Simulation summary

Compound	Space group	System	Theory	Electron-phonon interaction constant lambda	Mean free path of electrons at room temperature [nm]	experimental value
MnP-type cobalt monophosphide	-	-	r2SCAN	0.327	5.946	-
RuB2	Pmmn	+1% biaxial strain in the (010) plane, other dimensions held	r2SCAN	0.414	8.011	unstrained RuB2 (Pmmn): electron–phonon coupling constant 0.37 (polycrystal, by McMillan's formula, McMillan formula)
TaVMoP<sub>3</sub>	#8	-	r2SCAN	0.252	7.517	-
Nb<sub>5</sub>Mo<sub>3</sub>	#65	lattice fixed to that of V<sub>5</sub>Mo<sub>3</sub>	r2SCAN	0.348	14.70	-
NbAl	#63	-	r2SCAN	0.247	11.42	-
VNb<sub>2</sub>CN<sub>2</sub>	#38	lattice fixed to that of TaNb<sub>2</sub>CN<sub>2</sub>	r2SCAN	0.426	3.376	-
AuSnSb	#31	-	r2SCAN	0.407	9.408	-
MgLu<sub>3</sub>O	#221	-	r2SCAN	0.405	6.315	-
Sc4NS3	Cmmm	on the lattice of Sc4BS3	r2SCAN	0.414	4.348	-
WVSiGe	#25	lattice fixed to that of WTiSiGe	PBEsol	0.463	4.303	-
TiMoCu	P4/nmm	-0.75% biaxial strain in the (100) plane	PBEsol	0.265	10.14	-
Sc<sub>2</sub>Ru<sub>3</sub>In	#65	-	r2SCAN	0.406	6.034	-